{"compound": "hexagonal NiFe", "space_group": "P-6m2, no. 187", "system": "-0.8% uniaxial strain along [1-100]", "method": "DFT-PBEsol", "Fermi velocity averaged over the Fermi surface [10⁵ m/s]": 3.334, "spin polarisation in the vicinity of the Fermi level [%]": -46.06, "largest local magnetic moment (spin contribution) [μB]": 2.413, "strain energy [meV per atom]": 0.556, "σ_uniaxial (tensile > 0) [GPa]": -1.673, "lab value": "unstrained NiFe (alloy, Fm-3m): ordered moment = 2.6 μB (for Fe, neutron diffuse scattering)"}
{"compound": "ZrSiN2O", "space_group": "Cc", "system": "on the lattice of TiSiN2O", "method": "DFT-PBE", "average nearest-neighbor distance [Å]": 1.715, "average of the 4 shortest interatomic distances from the Zr site [Å]": 2.058}
{"compound": "cubic GeHfO3", "space_group": "Pm-3m, no. 221", "method": "DFT-r2SCAN", "formation enthalpy [eV per atom]": -2.22}
{"compound": "zinc blende AlSb", "system": "+0.8% biaxial strain in the (001) plane", "method": "MACE-MPA-0 (machine-learned potential)", "strain energy [meV per atom]": 0.847, "mean in-plane stress σ∥ (positive = tensile) [GPa]": 0.562}
{"compound": "Pb3Si5", "space_group": "Amm2", "system": "on the lattice of Sn3Si5", "method": "DFT-PBEsol", "mean density of states in a window of roughly ±0.2 eV centred on EF [states/eV per atom]": 0.170}
{"compound": "cubic MgAg2In", "space_group": "Fm-3m, no. 225", "method": "DFT-PBE", "remark": "without LO-TO splitting", "highest-frequency Γ mode without LO–TO splitting [1/cm]": 188}
{"compound": "orthorhombic Ba3HfTi2O9", "space_group": "Amm2, no. 38", "system": "-2.4% uniaxial strain along [001]", "method": "DFT-r2SCAN", "largest Ti–ligand distance in the first coordination shell [Å]": 1.991, "average Poisson strain [%]": 0.440}
{"compound": "MgCd3Cu2O6", "space_group": "P3m1", "system": "-0.8% biaxial strain in the (0001) plane", "method": "rSCAN", "mean density of states in a window of roughly ±0.4 eV centred on EF [states/eV per atom]": 0.284}
{"compound": "B20 NiSi", "method": "DFT-PBE", "mass density [g/cm3]": 6.248, "average nearest-neighbor distance [Å]": 2.366, "cell length a [Å]": 4.518, "average of the 13 shortest interatomic distances from the Ni site [Å]": 2.588, "lab value": "NiSi (orthorhombic, Pnma): density = 5.97 g/cm³ (calculated from X-ray lattice constants)"}
{"compound": "orthorhombic YNiCu", "space_group": "Imma, no. 74", "method": "MACE-MPA-0 (machine-learned potential)", "volume per atom [Å³/atom]": 16.2}
{"compound": "Cs3KAg2Sb2", "space_group": "Pm", "method": "HSE06@PBE", "calculated band gap Eg [eV]": 1.63}
{"compound": "orthorhombic Au2SiP2", "space_group": "Cmcm, no. 63", "system": "at 1.5 GPa", "method": "DFT-r2SCAN", "largest P–ligand distance in the first coordination shell [Å]": 2.314, "volumetric strain [%]": -1.591}
{"compound": "ScInN2", "space_group": "P4/mmm", "method": "DFT (LDA)", "lowest ω_opt(Γ) (< 0 if imaginary) [1/cm]": 153.3}
{"compound": "InAlPSb", "space_group": "R3m", "system": "+2% uniaxial strain along [11-20]", "method": "MACE-MPA-0+D3(BJ) (machine-learned potential)", "strain energy [meV per atom]": 2.312, "σ_uniaxial (tensile > 0) [GPa]": 1.360}
{"compound": "γ-ZrH", "system": "at 3 GPa", "method": "DFT-PBE", "volumetric strain [%]": -2.478}
{"compound": "GeS2", "space_group": "Ibam", "system": "on the lattice of SiS2", "method": "rVV10", "lowest ω_opt(Γ) (< 0 if imaginary) [1/cm]": 80.95}
{"compound": "monoclinic ordered Mg0.5Zn0.5SiO3", "space_group": "Cm, no. 8", "system": "+2% uniaxial strain along [010], other dimensions held", "method": "DFT-PBEsol", "calculated minimum direct band gap [eV]": 3.286}
{"compound": "Ag3Sb", "space_group": "P-6m2", "method": "DFT-PBEsol", "mass density [g/cm3]": 9.628, "average nearest-neighbor distance [Å]": 2.890, "cell length a [Å]": 3.068, "length of lattice vector c [Å]": 9.424, "shortest Ag nearest-neighbor distance [Å]": 2.832, "lab value": "Ag3Sb (dyscrasite, Pmm2): density = 9.74 g/cm³"}
{"compound": "tetragonal YSc2AlN4", "space_group": "I-4m2, no. 119", "method": "DFT-PBE", "hole eff. mass (directional harmonic avg.) [m_e]": 0.336}
{"compound": "orthorhombic GeO2", "space_group": "Pccn, no. 56", "method": "DFT-PBE", "effective mass of electrons [m_e]": 0.40}
{"compound": "hexagonal NbV4MoC6", "space_group": "P-6m2, no. 187", "method": "DFT-PBE", "remark": "doubtful", "volume per atom [Å³/atom]": 9.9}
{"compound": "tausonite (SrTiO3)", "method": "DFT-PBEsol", "G_Hill [GPa]": 117.7, "VRH Young's modulus [GPa]": 291.5, "elastic tensor component C11 [GPa]": 349.6, "elastic tensor component C12 [GPa]": 103.4, "elastic tensor component C44 [GPa]": 114.3, "lab value": "shear modulus = 116.8 GPa, Young's modulus = 285 GPa, C11 = 315.6 GPa (cubic, single crystal, 298 K), C12 = 102 GPa (single crystal), C44 = 120.8 GPa (cubic perovskite, single crystal, 295 K, resonant ultrasound spectroscopy)"}
{"compound": "orthorhombic InAlBN3", "space_group": "Cmcm, no. 63", "method": "DFT (LDA)", "remark": "doubtful: it includes the strain energy of another functional's geometry", "formation enthalpy [eV per atom]": -0.56}
{"compound": "monoclinic La2NiSnO6", "space_group": "P2_1/c, no. 14", "system": "+0.5% biaxial strain in the (001) plane", "method": "DFT-r2SCAN", "total magnetic moment per atom [μ_B/atom]": 0.20}
{"compound": "tetragonal BaTiO3", "space_group": "P4mm, no. 99", "system": "+1.2% uniaxial strain along [001]", "method": "DFT-PBE", "remark": "without LO-TO splitting", "highest-frequency Γ mode without LO–TO splitting [1/cm]": 588, "lab value": "unstrained BaTiO3 (P4mm): highest zone-centre phonon = 519 cm⁻¹ (polycrystal, Raman)"}
{"compound": "tetragonal Sr2TiOsS6", "space_group": "I4/m, no. 87", "method": "LAK", "mean density of states in a window of roughly ±0.2 eV centred on EF [states/eV per atom]": 0.556}
{"compound": "tetragonal Y2PdInGe4", "space_group": "P4/mmm, no. 123", "system": "on the lattice of Y2PdInSn4", "method": "DFT-PBEsol", "mean density of states in a window of roughly ±0.2 eV centred on EF [states/eV per atom]": 0.556}
{"compound": "lanarkite-type Pb2MoO5", "system": "+1% uniaxial strain along [010]", "method": "DFT (LDA)", "volume per atom [Å³/atom]": 15.7, "lab value": "unstrained Pb2MoO5 (C2/m): volume = 16.98 Å³/atom (diffraction)"}
{"compound": "tetragonal ordered Sn0.25Si0.25Ge0.5", "space_group": "P-4m2, no. 115", "system": "-1% biaxial strain in the (001) plane", "method": "DFT-PBE", "volume per atom [Å³/atom]": 25.4}
{"compound": "Mo2S3Te", "space_group": "P3m1", "method": "GW (G0W0 from PBE)", "calculated band gap Eg [eV]": 0.71}
{"compound": "orthorhombic Au2SnTe3", "space_group": "Imm2, no. 44", "method": "DFT-PBEsol", "volume per atom [Å³/atom]": 31.9}
{"compound": "hexagonal SnSe2", "space_group": "P6_3/mmc, no. 194", "method": "PBE+D3", "remark": "doubtful: it includes the strain energy of another functional's geometry", "energy relative to the 1T phase [meV per atom]": 210.7}